Simulation summary

perovskite KMgF3 (Pm-3m) by r2SCANh -> bulk elastic modulus 80 GPa [experimental value: bulk modulus = 75.1 GPa (adiabatic)]
LB4 (Li$_2$B$_4$O$_7$) (No. 110) by HSE -> a 9.468 Å, cell length c 10.748 Å [experimental value: a = 9.477 Å]
iridium (Ir) by HSEsol -> cell volume per atom 13.7 Å^3/atom [experimental value: volume = 14.15 Å³/atom (diffraction)]
SnZrS$_3$ (No. 62) by HSE -> theoretical energy band gap 1.72 eV [experimental value: band gap = 1.16 eV (powder, optical measurement)]
Heusler LiPd2Ge (Fm-3m) by RPBE -> enthalpy of formation -0.58 eV atom⁻¹
BiSbTeSe$_2$ (No. 160) by r2SCAN+D3 -> enthalpy of formation -0.32 eV atom⁻¹
SrHI$_3$O$_9$ (No. 14), r2SCAN-optimized structure by LC-ωPBE -> theoretical smallest direct gap 9.83 eV
tetragonal terbium(III) phosphate, geometry from r2SCAN plus rVV10 nonlocal correlation by r²SCAN -> high-frequency relative permittivity 3.14
rock-salt TiN (Fm-3m) by PBE0 -> transverse optical phonon frequency at the Γ point 549 cm⁻¹
SmPd2Al3 (P6/mmm) by optB86b-vdW -> a 5.404 Å, cell length c 4.219 Å [experimental value: a = 5.397, c = 4.199 Å (single crystal, 20 K, single-crystal neutron diffraction)]
hafnium tin carbide MAX phase by r²SCAN -> C33 273 GPa, C44 105 GPa, C66 95.8 GPa
L12 FeNi3 (Pm-3m) by OFR2 -> a 3.495 Å [experimental value: a = 3.552 Å (ordered Cu3Au type)]